MgGeBi$_{2}$ (I$\bar{4}$2d, no. 122)
functional: DFT (r2SCAN)
formation energy per atom: 0.04 eV per atom

Ge$_{5}$Si (I$\bar{4}$m2, no. 119)
functional: GFN1-xTB (tight binding)
volume per atom: 23.9 Å³ per atom

NiCu$_{6}$Zn (P4/mmm, no. 123)
functional: DFT (PBEsol)
formation energy per atom: -0.04 eV per atom

CaSn$_{2}$Sb (P4/mmm, no. 123), (001) in-plane biaxial strain of -3%
functional: DFT-LDA
near-Fermi-level density of states (DOS, window half-width ≈ 0.2 eV): 0.482 states/eV per atom
mean in-plane normal stress in the tension-positive convention: -2.267 GPa

Rb$_{2}$K$_{3}$LiO$_{2}$Te (Pmm2, no. 25)
functional: DFT-LDA
remark: doubtful
hole effective mass m$_{h}$* harmonically averaged over directions: 2.393 m_e

Sr$_{2}$AgAs (Fm$\bar{3}$m, no. 225)
functional: DFT (PBEsol)
longitudinal wave speed c$_{L}$ in a polycrystal: 3.801 km/s
aggregate shear-wave velocity V$_{S}$: 2.245 km/s
elastic-constant Debye temperature T$_{D}$: 246.7 K

AgCuNi2O4 (P-6m2)
functional: optB86b-vdW
magnetic moment: 0.23 Bohr magnetons per atom

Hg2Mg4S3Se3 (P3m1)
functional: GW (G₀W₀@r²SCAN)
theoretical VBM–CBM gap: 1.95 eV

Mo$_{2}$RuNi (P4/mmm, no. 123)
functional: DFT (PBEsol)
elastic-constant Debye temperature T$_{D}$: 484.4 K

IrPt2Cu (Pmmm)
functional: DFT-LDA
volume per atom: 13.8 Å³ per atom

ordered Cs$_{1.5}$K$_{0.5}$AgP (Pm, no. 6)
functional: SOGGA11
hole effective mass m$_{h}$* harmonically averaged over directions: 2.155 m_e

Ca$_{2}$PtN$_{2}$ (I4/mmm, no. 139)
functional: r²SCAN-L
near-Fermi-level density of states (DOS, window half-width ≈ 0.2 eV): 0.803 states/eV per atom

γ-germanium nitride (Fd$\bar{3}$m, no. 227)
functional: DFT (r2SCAN)
ε$_{s}$: 14.8
experiment: Ge3N4 (phase not stated): static permittivity = 6.5 (film)

NbCoSi (F$\bar{4}$3m, no. 216)
functional: DFT (r2SCAN)
hole effective mass m$_{h}$* harmonically averaged over directions: 0.553 m_e

ordered Sr$_{0.5}$Ca$_{0.5}$Sn$_{2}$Se$_{3}$ (C2/m, no. 12)
functional: r²SCAN+rVV10
remark: doubtful
electron effective mass: 0.18 m_e

Ti$_{3}$MoSi$_{2}$ (Cmmm, no. 65)
functional: hybrid DFT (HSE06)
theoretical VBM–CBM gap: 0.00 eV

ordered ZrCuGe$_{0.5}$Si$_{0.5}$Sb (P$\bar{4}$m2, no. 115)
functional: PET-MAD-S 1.6 (machine-learned potential)
arithmetic mean of the Voigt and Reuss shear moduli: 48.74 GPa
polycrystalline Young's modulus (Hill): 126.9 GPa
elastic constant C$_{11}$: 187.9 GPa
elastic constant C$_{12}$: 78.81 GPa
elastic constant C$_{13}$: 75.74 GPa
elastic constant C$_{33}$: 137.7 GPa

MgNiP (P63/mmc)
functional: DFT (r2SCAN)
formation energy per atom: -0.61 eV per atom

AgMg$_{2}$GaO$_{4}$ (I$\bar{4}$2m, no. 121), applied [001]–[100] shear of +2.25%
functional: DFT (PBEsol)
theoretical VBM–CBM gap: 0.79 eV

B$_{3}$Al$_{3}$P$_{2}$Sb$_{4}$ (P3m1, no. 156)
functional: MACE-MPA-0 (machine-learned potential)
remark: doubtful: it relaxed to a cell whose proportions differ from the given one's by over 8%; without LO-TO splitting
highest Γ-point phonon frequency: 560 cm⁻¹

AuPbAs (P3m1, no. 156), constrained to the AuSbAs lattice
functional: SevenNet-l3i5 (machine-learned potential)
remark: without LO-TO splitting
highest Γ-point phonon frequency: 138 cm⁻¹

SnGeSiO$_{6}$ (P312, no. 149), (0001) in-plane biaxial strain of -3%
functional: DFT (r2SCAN)
out-of-plane strain normal to (0001): 2.453 %

ScInAl2N4 (P-4m2), at 15 GPa
functional: DD-r²SCANH
theoretical direct band gap: 4.088 eV

In$_{7}$Sn$_{3}$ (C2/m, no. 12)
functional: hybrid DFT (HSE06)
volume per atom: 27.0 Å³ per atom

ordered Ti$_{2}$Mo$_{0.5}$W$_{0.5}$Al$_{3}$ (C2/m, no. 12), +0.8% uniaxial strain parallel to [010]
functional: PET-OMat-S (machine-learned potential)
energy relative to the unstrained structure: 0.416 meV/atom
uniaxial stress (tension positive): 1.082 GPa

silver copper sulfide (Cmcm, no. 63)
functional: DFT (PBEsol)
volume per atom: 17.6 Å³ per atom
experiment: volume = 18.00 Å³/atom (diffraction)

La$_{8}$AgAuAl$_{2}$ (I4/mmm, no. 139)
functional: PET-OMat-S (machine-learned potential)
bulk modulus B: 26 GPa

HfPtNiGa (F$\bar{4}$3m, no. 216)
functional: DFT (PBEsol)
near-Fermi-level density of states (DOS, window half-width ≈ 0.2 eV): 0.619 states/eV per atom
Fermi-surface average of v$_{F}$: 4.345 10⁵ m/s

Pb$_{4}$Bi$_{2}$O (I4/mmm, no. 139)
functional: DFT (r2SCAN)
remark: without LO-TO splitting
highest Γ-point phonon frequency: 102 cm⁻¹

Ca$_{3}$ZnO$_{4}$ (Pm, no. 6)
functional: DFT (r2SCAN)
theoretical VBM–CBM gap: 2.45 eV

CaNiC2 (Amm2)
functional: r²SCAN+rVV10
near-Fermi-level density of states (DOS, window half-width ≈ 0.2 eV): 0.116 states/eV per atom

MgMoN$_{2}$ (P6$_{3}$/mmc, no. 194), +0.8% uniaxial strain parallel to [11$\bar{2}$0]
functional: hybrid DFT (HSE06)
theoretical VBM–CBM gap: 1.21 eV